DFT results

VTiF6 (P4/mcc) by r2SCAN+rVV10 => density 3.13 g/cm³, cohesive energy 5.40 eV/atom, states at Fermi level 0.29 per eV per atom
Mn2C (Pnnm) by r2SCAN => energy above competing phases -14 meV/atom
Ni8LuCaB2 (P6/mmm) by r2SCAN => shear modulus 79.4 GPa, Young's modulus 206 GPa
CeAl2Si2 (P-3m1) by PBEsol => log10 of the Kondo temperature in K 0.5, share of the time for which Ce's 4f shell is empty, in the Kondo model 1 %, mean strength of the 4f shell's mixing over the 3 eV below the Fermi level 87 meV
SnAg2Tl2Te4 (P2/c) by r2SCAN+rVV10 => density 7.29 g/cm³, cohesive energy 2.93 eV/atom
K3BP2 (Immm) by r2SCAN => energy of formation -0.54 eV/atom
Ni3Be2F13 (P-1) by r2SCAN+U => energy of formation -2.37 eV/atom
Ta3Co3B2P (P-62m) by r2SCAN => largest atomic moment 0.88 μB, magnetisation 0.00 T, size of the spin polarisation at Fermi level 0.0 %, lead of parallel spins over the best other order -18 meV per magnetic atom
TaMoS (P4/nmm) by r2SCAN+rVV10 => energy of formation -0.57 eV/atom
NiAgO2 (C2/m) by r2SCAN => computed band gap 0.00 eV
RbCsTeO3 (P-3m1) by r2SCAN+rVV10 => energy of formation -1.67 eV/atom
InCsTe2 (I4/mcm) by r2SCAN => computed least direct gap 1.95 eV
MnS (P6_3/mmc) by r2SCAN+rVV10 => density 4.31 g/cm³, energy above competing phases -70 meV/atom, cohesive energy 4.38 eV/atom; vs experiment: MnS (Fm-3m): density = 4 g/cm³, cohesive energy = 773.7 kJ/mol (298.15 K, atomisation enthalpy at 298 K)
Eu3O4Br (Cmcm) by r2SCAN+rVV10 => volume 18.1 Å³/atom
RuEu2Ge (Amm2) by r2SCAN => net moment 3.50 μB/atom
tetragonal YLiF4 by r2SCAN+rVV10 => density 4.05 g/cm³, energy above competing phases 1 meV/atom, cohesive energy 5.68 eV/atom; vs experiment: density = 3.95 g/cm³ (scheelite, single crystal)
CsPO2F2 (Imma) by HSE06 => net moment 0.00 μB/atom
MoReCl7 (P2/c) by r2SCAN+U+rVV10 => energy of formation -1.02 eV/atom
ilmenite TiNiO3 (R-3) by r2SCAN+U => largest atomic moment 1.69 μB, magnetisation 0.00 T, lead of parallel spins over the best other order -2 meV per magnetic atom; vs experiment: ordered moment = 2.3 μB (for Ni, neutron diffraction), saturation moment per atom = 0.446 μB (in a saturating field, 1.5 K, pulsed-field magnetisation)
RhTe8 (R-3) by r2SCAN+rVV10 => energy above competing phases 187 meV/atom, states at Fermi level 0.51 per eV per atom
pyrite-type CoPS by r2SCAN+rVV10 => density 5.17 g/cm³, energy above competing phases 13 meV/atom, cohesive energy 4.50 eV/atom; vs experiment: CoPS (pyrite-type derivative): density = 5.08 g/cm³ (298 K, tetragonal, X-ray density)
V3TiC4 (Pm-3m) by r2SCAN => shear modulus 221 GPa, Young's modulus 534 GPa
LiVWO6 (Ama2) by PBE => energy of formation -2.23 eV/atom
CuTbBaS3 (Cmcm) by r2SCAN+rVV10 => shear modulus 34 GPa, Young's modulus 86 GPa
Co2Ni2ZnO5 (R-3m) by r2SCAN+U => density 6.67 g/cm³, energy above competing phases 26 meV/atom
Ti4Au3N3 (R-3m) by r2SCAN => net moment 0.00 μB/atom
Ti3O (R-3m) by a learned potential, which relaxed it where DFT didn't => volume, as a learned potential alone relaxes it 13.49 Å³ per atom, formation energy, as a learned potential alone relaxes it -1.417 eV per atom, energy above rivals, as a learned potential alone relaxes it 90 meV per atom
ReTiSr2O6 (P4/nbm) by r2SCAN => net moment 0.00 μB/atom
Pb4PdCs4 (I-4) by HSE06 => computed least direct gap 0.60 eV
AlLuCl6 (C2) by HSE06 => computed band gap 6.12 eV
Mo2P2O7 (C2/m) by r2SCAN+U => volume 13.7 Å³/atom
Cu2CdZrTe4 (P-42m) by HSEsol => energy of formation -0.59 eV/atom